Simulation summary

compound; space group; method; remark; result; measured
YGe(001)/TiSi(001) stack; -; r2SCAN+rVV10; -; "work of separation per unit area 1.75 J m-2; minimum distance across the interface d_min 2.34 Å; ΔΦ (YGe relative to TiSi) -0.655 eV"; -
ZnSe(110)/LaCrO3(100) stack; -; r2SCAN+rVV10; -; "work of separation per unit area 1.26 J m-2; minimum distance across the interface d_min 1.99 Å; interface dipole Δ 1.24 eV"; -
SrHf0.5Ge0.5O3/KNb0.75Sb0.25O3 on CaSn0.75Ti0.25O3(001); -; a dielectric-dependent hybrid + spin-orbit coupling; -; "valence band offset of SrHf0.5Ge0.5O3 with respect to KNb0.75Sb0.25O3 0.0292 eV; calculated Eg(SrHf0.5Ge0.5O3) 7.16 eV; calculated Eg(KNb0.75Sb0.25O3) 3.33 eV"; -
P63/mmc Ti(0001) on Immm CsS(011); -; r2SCAN+rVV10; this method failed a lab check: work of separation; work of separation per unit area 1.95 J m-2; -
R-3m TlBiS2(01-12) on I-42m Cu2CdSnTe4(101); -; r2SCAN+rVV10 with HSE06 band edges; -; "valence band offset of TlBiS2 with respect to Cu2CdSnTe4 -0.549 eV; conduction band offset of TlBiS2 with respect to Cu2CdSnTe4 -0.664 eV"; -
I4/mcm W2B(101) on R-3m Bi2Se3(0001); -; r2SCAN+rVV10; -; "minimum distance across the interface d_min 2.47 Å; interface dipole Δ -0.848 eV"; -
Cs2PtCl6(110) on top of CuGaS2(110); -; r2SCAN+rVV10 with HSE06 band edges; -; "valence band offset of Cs2PtCl6 with respect to CuGaS2 -2.09 eV; conduction band offset of Cs2PtCl6 with respect to CuGaS2 -1.12 eV"; -
Ga2AsP(001) [zincblende (100)] on top of SrMoO4(001); -; r2SCAN+rVV10 with HSE06 band edges; -; "valence band offset of Ga2AsP with respect to SrMoO4 4.34 eV; conduction band offset of Ga2AsP with respect to SrMoO4 0.915 eV"; -
KTaO3/YScO3 interface, pseudomorphic on KTaO3(001); -; a dielectric-dependent hybrid + spin-orbit coupling; -; "valence band offset of KTaO3 with respect to YScO3 -0.0436 eV; calculated Eg(KTaO3) 3.77 eV; calculated Eg(YScO3) 6.53 eV"; -
In0.0625Ga0.9375As/Al0.0625Ga0.9375As interface, pseudomorphic on In0.0625Ga0.9375As(001); -; HSE06 + spin-orbit coupling; -; "conduction band offset of Al0.0625Ga0.9375As with respect to In0.0625Ga0.9375As 0.116 eV; valence band offset of In0.0625Ga0.9375As with respect to Al0.0625Ga0.9375As 0.0304 eV; calculated Eg(In0.0625Ga0.9375As) 1.17 eV; calculated Eg(Al0.0625Ga0.9375As) 1.32 eV"; -
SrSnO3/PbZr0.75Ti0.25O3 on CaZrO3(001); -; a dielectric-dependent hybrid + spin-orbit coupling; this method failed a lab check: barrier for electrons; conduction band offset of PbZr0.75Ti0.25O3 with respect to SrSnO3 0.131 eV; -
orthorhombic SnCa2O4; Pbam; r2SCAN; -; volume 13.0 Å³ per atom; volume 13.02 Å³/atom (diffraction)
Pt(111)/Zn(0001) stack; -; r2SCAN+rVV10; -; "work of separation per unit area 3.16 J m-2; minimum distance across the interface d_min 2.47 Å; ΔΦ (Pt relative to Zn) 1.63 eV"; -
Zn0.6875Cd0.3125Se/Zn0.8125Cd0.0625Mg0.125Se on Zn0.75Cd0.25Se(001); -; HSE06 + spin-orbit coupling; -; "conduction band offset of Zn0.8125Cd0.0625Mg0.125Se with respect to Zn0.6875Cd0.3125Se 0.265 eV; valence band offset of Zn0.6875Cd0.3125Se with respect to Zn0.8125Cd0.0625Mg0.125Se 0.106 eV; calculated Eg(Zn0.6875Cd0.3125Se) 1.91 eV; calculated Eg(Zn0.8125Cd0.0625Mg0.125Se) 2.28 eV"; -
PtTeSe/ZrNBr bilayer; -; r2SCAN+rVV10 with HSE06 band edges; -; conduction band offset of PtTeSe with respect to ZrNBr -0.0690 eV; -
P-4m2 Ga2AsP(112) [zincblende (110)] on Ia-3 Dy2O3(110); -; r2SCAN+rVV10 with HSE06 band edges; 4f levels left out; "valence band offset of Ga2AsP with respect to Dy2O3 3.44 eV; conduction band offset of Ga2AsP with respect to Dy2O3 -0.297 eV"; -
Cu(100)/K2PtS2(001) stack; -; r2SCAN+rVV10; this method failed a lab check: work of separation; work of separation per unit area 0.518 J m-2; -
P-6m2 ZrTe(10-11) on P6/mmm MgB2(10-11); -; r2SCAN+rVV10; -; "work of separation per unit area 2.12 J m-2; minimum distance across the interface d_min 2.26 Å; ΔΦ (ZrTe relative to MgB2) -0.338 eV"; -
rhombohedral Ga2SrAs2O7; R32; HSE06; or more; effective mass m* of electrons along the axis of largest mass from the HSE06 hybrid functional 50 m_e; -
TiN(100)/Cu3TaTe4(100) stack; -; r2SCAN+rVV10; -; "minimum distance across the interface d_min 1.90 Å; interface dipole Δ -0.598 eV"; -
BaSb2O6(11-20)/SnO2(101) stack; -; r2SCAN+rVV10; -; "work of separation per unit area 1.45 J m-2; minimum distance across the interface d_min 2.05 Å; interface dipole Δ -1.06 eV"; -
CaF2(111) on top of YOF(0001); -; r2SCAN+rVV10 with HSE06 band edges; -; "valence band offset of CaF2 with respect to YOF -2.80 eV; conduction band offset of CaF2 with respect to YOF 0.0330 eV"; -
TiTl on amorphous ZrO2; -; r2SCAN; a learned potential made the glass; "vacuum work function of the electrode cleaved from the insulator 3.53 eV; unrelaxed work of adhesion 1.64 J m-2"; -
orthorhombic WTi; Cmmm; r2SCAN; -; heat of formation 0.01 eV atom⁻¹; -